{"compound": "Y6In2GaP3", "space_group": "C2/m, monoclinic", "method": "BLYP", "V/N [Å³ per atom]": 26.9}
{"compound": "Ir2AuZn3", "space_group": "Cmmm", "method": "hybrid DFT (HSE06)", "V/N [Å³ per atom]": 14.2}
{"compound": "Co5Al4Sn", "space_group": "P4/mmm, tetragonal", "method": "MACE-MPA-0 (machine-learned potential)", "V/N [Å³ per atom]": 12.2}
{"compound": "MgAgZn2", "space_group": "I-4m2, tetragonal", "method": "PET-OMat-S (machine-learned potential)", "V/N [Å³ per atom]": 16.7}
{"compound": "KMgCuSe2", "space_group": "P2/c, monoclinic", "system": "at 6 gigapascals", "method": "PET-OMat-S (machine-learned potential)", "V/N [Å³ per atom]": 22.1}
{"compound": "InSb (indium antimonide)", "space_group": "Cmcm, orthorhombic", "method": "hybrid DFT (HSE06)", "V/N [Å³ per atom]": 28.0, "measured": "InSb (F-43m): volume = 34.12 Å³/atom (diffraction)"}
{"compound": "Mg5CdTeS2Se3", "space_group": "Pmm2, orthorhombic", "method": "DFT-PBEsol", "V/N [Å³ per atom]": 20.6}
{"compound": "In2AlPSb2", "space_group": "Cm, monoclinic", "system": "at 4 gigapascals", "method": "hybrid DFT (HSE06)", "V/N [Å³ per atom]": 27.8}
{"compound": "MgRhCuZn", "space_group": "Pmmm, orthorhombic", "method": "optB86b-vdW", "V/N [Å³ per atom]": 13.8}
{"compound": "HfV3C4", "space_group": "Pm-3m, cubic", "method": "hybrid DFT (HSE06)", "V/N [Å³ per atom]": 9.7}
{"compound": "fluorite-type copper dialuminide", "method": "r2SCAN+SOC", "V/N [Å³ per atom]": 15.7, "measured": "CuAl2 (I4/mcm): volume = 14.96 Å³/atom (diffraction)"}
{"compound": "BaAuCu", "space_group": "P-6m2, hexagonal", "method": "DFT-PBEsol", "V/N [Å³ per atom]": 25.3}
{"compound": "B4AsSb3", "space_group": "I-42m, tetragonal", "method": "DFT-PBEsol", "V/N [Å³ per atom]": 16.8}
{"compound": "RaPtBr6", "space_group": "R-3m, rhombohedral", "method": "PET-MAD-S 1.6 (machine-learned potential)", "V/N [Å³ per atom]": 32.5}
{"compound": "Ba2NH (barium nitride hydride)", "space_group": "P-3m1, trigonal", "method": "DFT-PBEsol", "V/N [Å³ per atom]": 22.1, "measured": "Ba2NH (R-3m): volume = 23.97 Å³/atom (293 K, diffraction)"}
{"compound": "Ta3MoW4", "space_group": "Cmmm, orthorhombic", "method": "PET-MAD-S 1.6 (machine-learned potential)", "V/N [Å³ per atom]": 16.6}